First-principles data

* rhombohedral BiScSeTe₂ in R3m, no. 160: PET-MAD-S 1.6+D3(BJ) (machine-learned potential) c44 23.80 GPa
* YScInN3 in I4mm: MACE-MPA-0 (machine-learned potential) c44 109.4 GPa, ν (Hill average) 0.234, isotropic aggregate VP 6.677 km s⁻¹, transverse sound velocity vt of the polycrystalline aggregate 3.934 km s⁻¹, Debye temperature derived from elastic moduli 548.8 K
* tetragonal ordered Cd₀.₅Hg₀.₅S in P4̄m2, no. 115: PET-OMat-S (machine-learned potential) c44 25.39 GPa
* trigonal CoPd₂Si₆ in P3̄m1, no. 164: SevenNet-l3i5 (machine-learned potential) (remark: doubtful: it relaxed to a cell whose proportions differ from the given one's by over 8%) c44 18.33 GPa, ν (Hill average) 0.436, isotropic aggregate VP 5.288 km s⁻¹, transverse sound velocity vt of the polycrystalline aggregate 1.781 km s⁻¹, Debye temperature derived from elastic moduli 245.2 K
* Mg5Co9As7 in P-6: PET-OMat-S (machine-learned potential) c44 47.45 GPa, ν (Hill average) 0.351, isotropic aggregate VP 5.241 km s⁻¹, transverse sound velocity vt of the polycrystalline aggregate 2.513 km s⁻¹, Debye temperature derived from elastic moduli 347.9 K
* tetragonal LaAuGa₃ in I4̄m2, no. 119: PET-MAD-S 1.6 (machine-learned potential) c44 29.00 GPa, ν (Hill average) 0.321, isotropic aggregate VP 3.732 km s⁻¹, transverse sound velocity vt of the polycrystalline aggregate 1.917 km s⁻¹, Debye temperature derived from elastic moduli 234.8 K
* trigonal MoNiP₂ in P3̄m1, no. 164: PET-OMat-S (machine-learned potential) c44 134.7 GPa, ν (Hill average) 0.271, isotropic aggregate VP 6.970 km s⁻¹, transverse sound velocity vt of the polycrystalline aggregate 3.907 km s⁻¹, Debye temperature derived from elastic moduli 543.1 K
* cubic scandium antimonide (ScSb) in Fm3̄m, no. 225, on the lattice of ScSe: LDA c44 19.35 GPa, ν (Hill average) 0.347
* trigonal GaPNSb in P3m1, no. 156: SevenNet-0 (machine-learned potential) (remark: doubtful: it relaxed to a cell whose proportions differ from the given one's by over 8%) c44 6.31 GPa, ν (Hill average) 0.380, isotropic aggregate VP 3.385 km s⁻¹, transverse sound velocity vt of the polycrystalline aggregate 1.492 km s⁻¹, Debye temperature derived from elastic moduli 185.4 K
* trigonal Na₂As₂SnS₆ in P3̄, no. 147: SevenNet-0 (machine-learned potential) c44 3.44 GPa, ν (Hill average) 0.329, isotropic aggregate VP 3.154 km s⁻¹, transverse sound velocity vt of the polycrystalline aggregate 1.594 km s⁻¹, Debye temperature derived from elastic moduli 185.0 K
* wurtzite cadmium(II) oxide in P6₃mc, no. 186: PBE (remark: doubtful) c44 18.76 GPa, ν (Hill average) 0.407, isotropic aggregate VP 4.312 km s⁻¹, transverse sound velocity vt of the polycrystalline aggregate 1.710 km s⁻¹, Debye temperature derived from elastic moduli 225.1 K; vs observed: CdO (cubic, Fm-3m): Debye temperature 415 K
* rhombohedral InAlS₃ in R32, no. 155: MACE-MPA-0 (machine-learned potential) c44 24.95 GPa, ν (Hill average) 0.339, isotropic aggregate VP 5.573 km s⁻¹, transverse sound velocity vt of the polycrystalline aggregate 2.750 km s⁻¹, Debye temperature derived from elastic moduli 338.4 K
* trigonal ordered In₀.₅Ga₀.₅Sb in P3m1, no. 156: PET-OMat-S (machine-learned potential) c44 17.80 GPa
* cubic zirconium monosilicide (ZrSi) in Fm3̄m, no. 225, on the lattice of ZrAs: LDA c44 23.58 GPa
* cubic ZrPtGe in F4̄3m, no. 216: PBE c44 73.42 GPa, ν (Hill average) 0.318, isotropic aggregate VP 4.741 km s⁻¹, transverse sound velocity vt of the polycrystalline aggregate 2.447 km s⁻¹, Debye temperature derived from elastic moduli 301.0 K
* B2 YZn: PBE c44 41.85 GPa, ν (Hill average) 0.270, isotropic aggregate VP 4.298 km s⁻¹, transverse sound velocity vt of the polycrystalline aggregate 2.412 km s⁻¹, Debye temperature derived from elastic moduli 280.7 K; vs observed: C44 47.3 GPa (single crystal, single-crystal measurement), Debye temperature 306.8 K (single crystal, from elastic constants, single-crystal elastic constants)
* rhombohedral ordered CdS₀.₅Se₀.₅ in R3m, no. 160: Stillinger-Weber (force field) c44 33.44 GPa, ν (Hill average) 0.240, isotropic aggregate VP 4.447 km s⁻¹, transverse sound velocity vt of the polycrystalline aggregate 2.600 km s⁻¹, Debye temperature derived from elastic moduli 288.9 K
* Pd in Fm-3m: PBE c44 64.32 GPa, ν (Hill average) 0.382, isotropic aggregate VP 4.444 km s⁻¹, transverse sound velocity vt of the polycrystalline aggregate 1.945 km s⁻¹, Debye temperature derived from elastic moduli 263.6 K; vs observed: C44 71.2 GPa (0 K, low-temperature limit), Poisson's ratio 0.394 (fcc), longitudinal speed of sound 4.54 km/s (fcc, 293 K), transverse speed of sound 2.005 km/s (cubic, 0 K), Debye temperature 274 K (compiled low-temperature limit)
* tetragonal Fe₂CoPd in P4/mmm, no. 123: PET-OMat-S (machine-learned potential) c44 106.7 GPa, ν (Hill average) 0.331, isotropic aggregate VP 4.939 km s⁻¹, transverse sound velocity vt of the polycrystalline aggregate 2.482 km s⁻¹, Debye temperature derived from elastic moduli 355.4 K
* tetragonal BaPbSn₂O₆ in P4/mmm, no. 123: MACE-MPA-0 (machine-learned potential) c44 77.48 GPa, ν (Hill average) 0.258, isotropic aggregate VP 5.554 km s⁻¹, transverse sound velocity vt of the polycrystalline aggregate 3.171 km s⁻¹, Debye temperature derived from elastic moduli 431.9 K
* rhombohedral Co₂CuAl₂ in R3̄m, no. 166: PET-OMat-S (machine-learned potential) c44 69.13 GPa, ν (Hill average) 0.315, isotropic aggregate VP 5.751 km s⁻¹, transverse sound velocity vt of the polycrystalline aggregate 2.991 km s⁻¹, Debye temperature derived from elastic moduli 427.6 K
* Al in Fm-3m: PBE+D3(BJ) c44 44.64 GPa, ν (Hill average) 0.302, isotropic aggregate VP 7.047 km s⁻¹, transverse sound velocity vt of the polycrystalline aggregate 3.752 km s⁻¹, Debye temperature derived from elastic moduli 497.1 K; vs observed: C44 28.2 GPa (fcc, single crystal), Poisson's ratio 0.33 (>99.5% pure), longitudinal speed of sound 6300 m/s (typical value), transverse speed of sound 3.12 km/s (by resonant ultrasound spectroscopy, on an annealed polycrystal), Debye temperature 394 K (moderate-temperature value)
* AgAlSSe in R3m: PET-OMAD-S+D3(BJ) (machine-learned potential) c44 7.39 GPa, ν (Hill average) 0.422, isotropic aggregate VP 4.152 km s⁻¹, transverse sound velocity vt of the polycrystalline aggregate 1.523 km s⁻¹, Debye temperature derived from elastic moduli 183.3 K
* tetragonal InGaY₂N₄ in P4̄2m, no. 111: PET-OMAD-S+D3(BJ) (machine-learned potential) c44 33.68 GPa
* rhombohedral Ag₄In₄Se₇S in R3m, no. 160: SevenNet-l3i5 (machine-learned potential) c44 2.39 GPa
* trigonal Ga₄Al₂P₃As₃ in P3m1, no. 156: PET-OMat-S+D3(BJ) (machine-learned potential) c44 35.19 GPa, ν (Hill average) 0.259, empirical Vickers hardness estimate 6.445 GPa, isotropic aggregate VP 5.604 km s⁻¹, transverse sound velocity vt of the polycrystalline aggregate 3.194 km s⁻¹, Debye temperature derived from elastic moduli 380.0 K
* trigonal Sn₃TiS₄Se₄ in P3̄m1, no. 164: PET-OMAD-S+D3(BJ) (machine-learned potential) c44 15.92 GPa, ν (Hill average) 0.259
* trigonal In₂GaAs₃ in P3m1, no. 156, on the lattice of In2GaSb3: PBE c44 18.57 GPa, ν (Hill average) 0.030, isotropic aggregate VP 3.086 km s⁻¹, transverse sound velocity vt of the polycrystalline aggregate 2.148 km s⁻¹, Debye temperature derived from elastic moduli 213.7 K
* NiFeCo in I4mm: MEAM (force field) c44 84.79 GPa, ν (Hill average) 0.338, isotropic aggregate VP 5.821 km s⁻¹, transverse sound velocity vt of the polycrystalline aggregate 2.880 km s⁻¹, Debye temperature derived from elastic moduli 428.4 K; vs observed: NiFeCo (Fm-3m): Poisson's ratio 0.35 (polycrystal)
* Au3Mg in Pm-3m: PBEsol c44 38.95 GPa, ν (Hill average) 0.399, isotropic aggregate VP 3.396 km s⁻¹, transverse sound velocity vt of the polycrystalline aggregate 1.394 km s⁻¹, Debye temperature derived from elastic moduli 183.0 K
* Au in Fm-3m: PBE c44 27.48 GPa, ν (Hill average) 0.435, isotropic aggregate VP 3.018 km s⁻¹, transverse sound velocity vt of the polycrystalline aggregate 1.023 km s⁻¹, Debye temperature derived from elastic moduli 132.4 K; vs observed: C44 42 GPa (fcc), Poisson's ratio 0.42 (hard drawn), longitudinal speed of sound 3.24 km/s (approximate), transverse speed of sound 1200 m/s (293 K, hard drawn), Debye temperature 165 K (compiled low-temperature limit)
* rhombohedral HfSiC₂ in R3m, no. 160: PET-OMat-S (machine-learned potential) c44 21.41 GPa, ν (Hill average) 0.347